NaIn (Fd-3m)
functional: DFT (PBEsol)
D(E) averaged from about 0.2 eV below to about 0.2 eV above E<sub>F</sub>: 0.265 states/eV per atom
⟨v<sub>F</sub>⟩: 7.347 10⁵ m/s

orthorhombic CuCaOS (#47), pressure: 20 GPa
functional: DFT (PBEsol)
D(E) averaged from about 0.2 eV below to about 0.2 eV above E<sub>F</sub>: 0.238 states/eV per atom
⟨v<sub>F</sub>⟩: 6.381 10⁵ m/s

hexagonal Al<sub>2</sub>SbI (#187), at the lattice parameters of Ga<sub>2</sub>SbI
functional: rev-vdW-DF2
D(E) averaged from about 0.2 eV below to about 0.2 eV above E<sub>F</sub>: 0.482 states/eV per atom

trigonal WTaS<sub>3</sub>Se (#156)
functional: rev-vdW-DF2
D(E) averaged from about 0.2 eV below to about 0.2 eV above E<sub>F</sub>: 0.440 states/eV per atom

hexagonal Li<sub>2</sub>AsCl (#187), pressure: 6 GPa
functional: r2SCAN meta-GGA
remark: doubtful
D(E) averaged from about 0.2 eV below to about 0.2 eV above E<sub>F</sub>: 0.082 states/eV per atom

famatinite-type Cu<sub>3</sub>AsSe<sub>4</sub>, uniaxial strain ε = +3% along [100]
functional: PW91
D(E) averaged from about 0.2 eV below to about 0.2 eV above E<sub>F</sub>: 0.349 states/eV per atom

hexagonal MgSiN<sub>2</sub> (#187)
functional: r2SCAN+D3(BJ)
D(E) averaged from about 0.2 eV below to about 0.2 eV above E<sub>F</sub>: 0.463 states/eV per atom
⟨v<sub>F</sub>⟩: 1.979 10⁵ m/s

HfTiSi2 (Amm2), on the lattice of HfTiGe2
functional: DFT (PBEsol)
D(E) averaged from about 0.2 eV below to about 0.2 eV above E<sub>F</sub>: 0.521 states/eV per atom
⟨v<sub>F</sub>⟩: 3.922 10⁵ m/s

monoclinic GeSi<sub>3</sub>C<sub>6</sub> (#8), biaxially strained by -2.4% in the (010) plane
functional: PBE+D3
D(E) averaged from about 0.2 eV below to about 0.2 eV above E<sub>F</sub>: 0.077 states/eV per atom

orthorhombic MoW (#65)
functional: DFT (PBE)
D(E) averaged from about 0.2 eV below to about 0.2 eV above E<sub>F</sub>: 0.537 states/eV per atom
⟨v<sub>F</sub>⟩: 7.568 10⁵ m/s

hexagonal VS<sub>2</sub> (#186), at the lattice parameters of SnS<sub>2</sub>
functional: DFT-LDA
D(E) averaged from about 0.2 eV below to about 0.2 eV above E<sub>F</sub>: 1.267 states/eV per atom
spin polarisation near the Fermi level: 89.48 %
maximum spin magnetic moment on a single atom: 1.194 μB

hexagonal Na<sub>3</sub>N (#191), under +2.25% shear between [0001] and [1-100]
functional: DFT (PBEsol)
remark: doubtful
D(E) averaged from about 0.2 eV below to about 0.2 eV above E<sub>F</sub>: 0.101 states/eV per atom

orthorhombic CoMnY (#74)
functional: vdW-DF-C09
D(E) averaged from about 0.2 eV below to about 0.2 eV above E<sub>F</sub>: 1.038 states/eV per atom
spin polarisation near the Fermi level: -9.15 %
maximum spin magnetic moment on a single atom: 2.084 μB

cubic FePd (#221)
functional: WC
remark: not the ground state
D(E) averaged from about 0.2 eV below to about 0.2 eV above E<sub>F</sub>: 1.450 states/eV per atom
⟨v<sub>F</sub>⟩: 2.829 10⁵ m/s
spin polarisation near the Fermi level: -82.83 %
maximum spin magnetic moment on a single atom: 2.988 μB
experiment: FePd (P4/mmm): ordered moment 3.01 μB (powder, for Fe, neutron diffraction at room temperature)

Ti<sub>2</sub>SSe<sub>3</sub>, 2D form, uniaxially strained in-plane by -1.5%, normal to a shortest lattice vector
functional: GFN1-xTB (tight binding)
D(E) averaged from about 0.2 eV below to about 0.2 eV above E<sub>F</sub>: 0.420 states/eV per atom
elastic strain energy: 1.043 meV/atom
uniaxial stress (tension positive): -0.563 N/m

cubic SnNiAg<sub>2</sub> (#225), pressure: 12 GPa
functional: DFT (PBE)
D(E) averaged from about 0.2 eV below to about 0.2 eV above E<sub>F</sub>: 0.428 states/eV per atom
⟨v<sub>F</sub>⟩: 7.623 10⁵ m/s

antiperovskite Rh3ErC
functional: revPBE+U
D(E) averaged from about 0.2 eV below to about 0.2 eV above E<sub>F</sub>: 0.168 states/eV per atom
spin polarisation near the Fermi level: 0.58 %
maximum spin magnetic moment on a single atom: 2.973 μB

orthorhombic NbPF (#65), uniaxial strain ε = -1.2% along [010]
functional: DFT (PBEsol)
D(E) averaged from about 0.2 eV below to about 0.2 eV above E<sub>F</sub>: 0.461 states/eV per atom
uniaxial stress σ (positive in tension): -4.122 GPa

rhombohedral Zr<sub>3</sub>HfC<sub>3</sub>N (#160), biaxially strained by +2.4% in the (0001) plane
functional: r2SCAN meta-GGA
D(E) averaged from about 0.2 eV below to about 0.2 eV above E<sub>F</sub>: 0.144 states/eV per atom
elastic strain energy: 23.49 meV/atom
mean in-plane stress σ<sub>∥</sub> (positive = tensile): 12.12 GPa

tetragonal MoCSi (#107)
functional: optB88-vdW
D(E) averaged from about 0.2 eV below to about 0.2 eV above E<sub>F</sub>: 0.633 states/eV per atom
⟨v<sub>F</sub>⟩: 4.544 10⁵ m/s

cubic TiLaO<sub>3</sub>, (001) in-plane biaxial strain of +2.4%, no out-of-plane cell relaxation
functional: DFT (PBEsol)
D(E) averaged from about 0.2 eV below to about 0.2 eV above E<sub>F</sub>: 0.414 states/eV per atom
elastic strain energy: 18.23 meV/atom
mean in-plane stress σ<sub>∥</sub> (positive = tensile): 9.742 GPa

monoclinic Pd<sub>2</sub>Pt<sub>2</sub>Si<sub>3</sub>Ge (#6)
functional: DFT (PBE)
D(E) averaged from about 0.2 eV below to about 0.2 eV above E<sub>F</sub>: 0.279 states/eV per atom

orthorhombic HfZrSi<sub>2</sub> (#59)
functional: DFT-LDA
D(E) averaged from about 0.2 eV below to about 0.2 eV above E<sub>F</sub>: 0.402 states/eV per atom

C54-TiSi<sub>2</sub>, uniaxial strain ε = +1.5% along [010]
functional: DFT (PBE)
D(E) averaged from about 0.2 eV below to about 0.2 eV above E<sub>F</sub>: 0.365 states/eV per atom